eta-AuSn4 (space group Ccce), -1.6% strain applied along the [001] axis by MACE-MPA-0 (machine-learned potential) → V/N 26.1 A^3/atom [lab value: unstrained AuSn4 (Aea2): volume 24.84 Å³/atom (diffraction)]
hexagonal intermetallic Mg3Zr (space group P-6m2) by r²SCAN-L → V/N 21.9 A^3/atom